First-principles data

formula, space group, case, theory, result, measured
Ta-W compound Ta5W3, Cmmm, -, EAM (force field), bulk modulus K 230 GPa, -
cubic antiperovskite Ca3GeO, -, 2 GPa, HSE06 hybrid DFT, "computed direct gap E_g,dir 0.486 eV", "Ca3GeO (Imma): optical gap = 0.8 eV (from a Tauc plot for a direct gap, at room temperature, by diffuse reflectance, on a pressed powder)"
Pb4CdTe3Se2, C2/m, -, DFT-LDA, mean atomic volume 29.0 Å³/atom, -
Au-Zn compound Au3Zn, P4/mmm, -, DFT (PBEsol), ρ_0λ within the basal plane 8.684 10⁻¹⁶ Ω m²; (ρλ)_c 9.123 10⁻¹⁶ Ω m², -
Co-Pt compound CoPt8, I4/mmm, -, HISS, net magnetic moment μ 0.70 μB/atom, -
RbKHgO2 (rubidium potassium mercury oxide), I4mm, -, M06-SX, computed VBM–CBM gap 3.54 eV, -
FeCr2S4, C2/m, -, AM05, density of electronic states g(E) within roughly 0.2 eV on either side of the Fermi level 0.778 states/eV per atom, -
ordered Sn0.125Si0.875, Amm2, "+2.25% [001] uniaxial strain, lateral dimensions fixed", HSE06 hybrid DFT, computed VBM–CBM gap 0.69 eV, -